DFT results

compound & space group & functional & result & measured \\
\hline
Cs2TlBiF6 & I4/m & r2SCAN & computed least direct gap 3.71 eV & - \\
KNbO$_{2}$ & P6$_{3}$/mmc, no. 194 & HSE06 & computed least direct gap 2.27 eV & - \\
wurtzite indium phosphide & - & HSE06+D3 & computed least direct gap 1.66 eV; density 4.89 g/cm³; energy above competing phases 6 meV/atom & InP (P63mc): band gap = 1.42 eV (nanostructure, 300 K, photoluminescence); InP (cubic -43m, F-43m): density = 4787 kg/m³ \\
Sc(IO$_{3}$)(SeO$_{3}$) & P3, no. 143 & HSE06 & computed least direct gap 4.86 eV & - \\